Task: estimate the r²SCAN result for ordered Mg₀.₈Zn₀.₂S [R3̄m].
Answer: strong optical absorption onset E_onset at 10 μm⁻¹ 4.251 eV, 589 nm reflectivity 18.28 %, index of refraction at 589 nm 2.494, imaginary part of the refractive index at 589 nm 0.000, index of refraction at 193 nm 3.301 and imaginary part of the refractive index at 193 nm 1.861

Q: What does r²SCAN give for scrutinyite-type SnO₂ (-4.5% isotropic strain within the (100) plane)?
A: The strong optical absorption onset E_onset at 10 μm⁻¹ is 4.388 eV, the 589 nm reflectivity is 11.82 %, the index of refraction at 589 nm is 2.048, the imaginary part of the refractive index at 589 nm is 0.000, the index of refraction at 193 nm is 2.234 and the imaginary part of the refractive index at 193 nm is 0.490.
In experiments on unstrained SnO2 (P42/mnm), the refractive index is 1.997 (at 589 nm).

Q: What does HSEsol give for TiCs₂F₂Cl₄ [C2/m]?
A: The strong optical absorption onset E_onset at 10 μm⁻¹ is 3.895 eV, the 589 nm reflectivity is 7.424 %, the index of refraction at 589 nm is 1.749, the imaginary part of the refractive index at 589 nm is 0.000, the index of refraction at 193 nm is 1.869 and the imaginary part of the refractive index at 193 nm is 0.241.

Q: What does r²SCAN give for SnCdCl₆ [R3̄]?
A: The strong optical absorption onset E_onset at 10 μm⁻¹ is 3.311 eV, the 589 nm reflectivity is 12.48 %, the index of refraction at 589 nm is 2.093, the imaginary part of the refractive index at 589 nm is 0.000, the index of refraction at 193 nm is 2.299 and the imaginary part of the refractive index at 193 nm is 0.847.

Q: What does r²SCAN give for YbTlF₃ [Pm3̄m]?
A: The strong optical absorption onset E_onset at 10 μm⁻¹ is 5.057 eV, the 589 nm reflectivity is 7.794 %, the index of refraction at 589 nm is 1.775, the imaginary part of the refractive index at 589 nm is 0.000, the index of refraction at 193 nm is 2.164 and the imaginary part of the refractive index at 193 nm is 0.885.

Task: estimate the rev-vdW-DF2 result for H₈TiN₂F₆ [P3̄m1] (at a pressure of 3 GPa).
Answer: strong optical absorption onset E_onset at 10 μm⁻¹ 4.970 eV, 589 nm reflectivity 6.679 %, index of refraction at 589 nm 1.697, imaginary part of the refractive index at 589 nm 0.000, index of refraction at 193 nm 1.329 and imaginary part of the refractive index at 193 nm 0.393

Task: estimate the B1WC result for SO₂ [Aea2] (+1.6% [100] uniaxial strain, lateral dimensions fixed).
Answer: strong optical absorption onset E_onset at 10 μm⁻¹ 5.210 eV, 589 nm reflectivity 6.098 %, index of refraction at 589 nm 1.656, imaginary part of the refractive index at 589 nm 0.000, index of refraction at 193 nm 2.220 and imaginary part of the refractive index at 193 nm 0.521
Experimentally, SO2 (Aea2) has a refractive index of 1.48 (film, at 670 nm, 85 K, two-angle laser interferometry).

Q: What does HSE06 give for Ga₆As₅Sb [Pm]?
A: The strong optical absorption onset E_onset at 10 μm⁻¹ is 2.352 eV, the 589 nm reflectivity is 35.02 %, the index of refraction at 589 nm is 3.878, the imaginary part of the refractive index at 589 nm is 0.277, the index of refraction at 193 nm is 1.704 and the imaginary part of the refractive index at 193 nm is 2.849.

Task: estimate the r²SCAN result for MoO₃ [P4̄2₁m].
Answer: strong optical absorption onset E_onset at 10 μm⁻¹ 2.896 eV, 589 nm reflectivity 21.23 %, index of refraction at 589 nm 2.709, imaginary part of the refractive index at 589 nm 0.015, index of refraction at 193 nm 1.745 and imaginary part of the refractive index at 193 nm 0.913
As measured, MoO3 (Pnma) has a refractive index of 2.3.

Q: What does PBEsol give for ScAl6GaN8 [P3m1] (+3.6% uniaxial strain along [0001])?
A: The strong optical absorption onset E_onset at 10 μm⁻¹ is 3.687 eV, the 589 nm reflectivity is 17.35 %, the index of refraction at 589 nm is 2.428, the imaginary part of the refractive index at 589 nm is 0.000, the index of refraction at 193 nm is 2.737 and the imaginary part of the refractive index at 193 nm is 1.352.

Task: estimate the PBEsol result for SrO2 [Pnma] (+0.8% biaxial strain in the (001) plane).
Answer: strong optical absorption onset E_onset at 10 μm⁻¹ 5.410 eV, 589 nm reflectivity 7.994 %, index of refraction at 589 nm 1.788, imaginary part of the refractive index at 589 nm 0.000, index of refraction at 193 nm 2.114 and imaginary part of the refractive index at 193 nm 0.238

Task: estimate the MGGAC result for BiLi₃O₄ [I4̄3m].
Answer: strong optical absorption onset E_onset at 10 μm⁻¹ 2.921 eV, 589 nm reflectivity 13.19 %, index of refraction at 589 nm 2.140, imaginary part of the refractive index at 589 nm 0.000, index of refraction at 193 nm 2.011 and imaginary part of the refractive index at 193 nm 0.221